DFT results

AgAuS (Cmcm) by PBE+D3(BJ) → formation energy 0.03 eV per atom
Ge5STe4 (Cm), -1.2% biaxial strain parallel to (001) by GW (G0W0@PBE) → theoretical smallest direct gap 0.854 eV
Ge3Si3N8 (Pm), +0.8% biaxial strain in the (001) plane by PET-OMAD-S (machine-learned potential) → energy relative to the unstrained cell 1.699 meV/atom, mean in-plane stress, positive in tension 2.973 GPa
RbBe3MnF9 (P-6c2) by PBE+U → largest spin moment on one atom 4.690 μB
GeSn4C (Imm2) by PBE → formation energy 0.59 eV per atom
TiN (P6_3/mmc), lattice fixed to that of HfN by PBE → mean distance to the nearest neighbour 2.278 Å, mean distance from the Ti site to its 6 nearest neighbours 2.278 Å
H4CoO2Cl2 (C2/m) by rSCAN → theoretical band gap 1.55 eV
BaHfPCl (R3m) by PET-OMat-S (machine-learned potential) → elastic constant C44 19.44 GPa, Poisson's ratio (Hill average) 0.295, longitudinal speed of sound in a polycrystal 3.268 km/s, transverse speed of sound in a polycrystal 1.761 km/s, elastic Debye temperature 199.1 K
Cr3MnS4 (P2/m) by PET-OMat-S (machine-learned potential) (remark: not the ground state) → lowest optical phonon at the zone centre (negative if imaginary) 90.35 cm⁻¹
TiSiO4 (Cmmm), [100] axis strained uniaxially by -2.25% by PBE (remark: without LO-TO splitting) → highest zone-center phonon frequency 844 cm⁻¹
GaAs (R-3m), on the lattice of GaP by GFN1-xTB (tight binding) → lowest optical phonon at the zone centre (negative if imaginary) 22.38 cm⁻¹
hexagonal GeSb4Te7 (P-3m1), under biaxial strain of +2% in the (0001) plane, other dimensions fixed by r2SCAN+rVV10 → theoretical smallest direct gap 0.275 eV
Na2Ti3Cl8 (R-3m) by r2SCAN+rVV10 → density of states within about 0.4 eV of the Fermi level 0.434 states/eV per atom, spin polarisation near the Fermi level 99.98 %, largest spin moment on one atom 1.665 μB
ZrTi7N4 (Amm2), -3% uniaxial strain along [001], other dimensions held by PBE → mean distance to the nearest neighbour 2.053 Å, shortest distance from Ti to its first shell of neighbours 1.987 Å, longest distance from Ti to its first shell of neighbours 2.113 Å
Al2Pt (P4/mmm) by MACE-MPA-0 (machine-learned potential) (remark: doubtful: it relaxed to a cell whose proportions differ from the given one's by over 8%) → volume 17.6 Å³ per atom [experimental value: Al2Pt (Fm-3m): volume 17.20 Å³/atom (diffraction)]
PdCo3Si4 (R3) by rSCAN → density of states within about 0.2 eV of the Fermi level 0.411 states/eV per atom
CsSnClI2 (Pmmm) by PBE+D3(BJ) → volume 41.6 Å³ per atom
Au4NiIn2Sn (Pmm2) by PBE → volume 20.2 Å³ per atom
Cs3Fe2F9 (P6_3/mmc) by PBE+U → formation energy -2.90 eV per atom
Li7NbO6 (R3), +1% biaxial strain parallel to (0001) by r²SCAN (remark: doubtful) → mean electron effective mass 2.81 electron masses
Cd4HgSe5 (Cm) by Stillinger-Weber (force field) → volume 27.8 Å³ per atom
MoTi3Ge4 (R3) by MACE-MPA-0 (machine-learned potential) → bulk modulus 151 GPa
Ti3N2O3 (Cmc2_1) by WC → volume 11.4 Å³ per atom
Sn3Se2O4 (C2) by LDA → hole mass (harmonic mean over directions) 2.109 m_e
ZnSnO2 (P4mm) by HSE06@PBE → theoretical band gap 1.81 eV
KLaTi2O6 (Amm2), -0.5% biaxial strain parallel to (001) by PBEsol → lattice constant a 7.760 Å, lattice constant b 5.465 Å, lattice constant c 5.512 Å, density 5.252 g/cm³, mean distance to the nearest neighbour 2.077 Å, shortest distance from La to its first shell of neighbours 2.621 Å
LuTbMn4 (F-43m) by PBE (remark: doubtful) → net magnetic moment 1.54 μB per atom
PrCrSb3 (Pbcm) by PBE → volume 25.4 Å³ per atom
KBBF (KBe2BO3F2) by revPBE+D3(BJ) (remark: doubtful: it includes the strain energy of another functional's geometry) → formation energy -2.77 eV per atom
Hf4CN3 (C2/m), initial symmetry C2/m, configuration 2 by PBEsol → volume 11.6 Å³ per atom
YZr2Ni3Al3 (Cm) by PBE → volume 16.8 Å³ per atom
B2NP (P-6m2) by LDA → volume 11.9 Å³ per atom